DFT results

- Sr2ZrTiO6 (I4/m): PBE0 theoretical minimum vertical band gap 5.051 eV
- ordered MgSe0.4Te0.6 (C2/m), [100]–[010] shear strain: +2.25%: DFT (PBE) theoretical minimum vertical band gap 0.893 eV
- W2MoS6, two-dimensional crystal: DFT (PBE) theoretical minimum vertical band gap 1.859 eV
- Mo2SeTe3 (P-6m2): WC theoretical minimum vertical band gap 0.607 eV
- SnHfO4 (F-43m): DFT (PBE) theoretical minimum vertical band gap 3.684 eV
- Pb2ZrHfO6 (P4mm): r2SCAN meta-GGA theoretical minimum vertical band gap 2.950 eV
- Ga2SeS, sheet: DFT (PBE) theoretical minimum vertical band gap 2.140 eV
- BaAl2ZrO6 (P4/mmm): HSE06 hybrid DFT theoretical minimum vertical band gap 3.476 eV
- Ga5AlN6 (Cm): DFT (PBE) theoretical minimum vertical band gap 2.286 eV
- Hf2GeSiO8 (Cmm2), [001]–[100] shear strain: +3.6%: GLLB-SC theoretical minimum vertical band gap 5.325 eV
- YGa5N6 (C2/m): DFT-LDA theoretical minimum vertical band gap 1.166 eV
- GeSi11 (C2): HSE06@PBE theoretical minimum vertical band gap 1.227 eV
- chalcopyrite AgInSe2 (I-42d): r2SCAN+D3(BJ) theoretical minimum vertical band gap 0.362 eV [measured: band gap 1.2 eV (chalcopyrite, direct)]
- AlB5N3As3 (C2), on the lattice of AlB5N3P3: RPBE+D3 theoretical minimum vertical band gap 1.466 eV
- BiTeCl (P63mc), +4.5% biaxial strain in the (0001) plane, other dimensions held: DFT-LDA theoretical minimum vertical band gap 0.959 eV [measured: BiTeCl (P63mc): band gap 0.77 eV (an absorption edge that doping may raise slightly, at 5 K, by infrared transmission, on thin flakes)]
- M'-YTaO4 (P2/c), +2% biaxial strain in the (010) plane, other dimensions held: DFT (PBE) theoretical minimum vertical band gap 4.352 eV [measured: unstrained YTaO4 (C2/c): band gap 5.0 eV (transmittance)]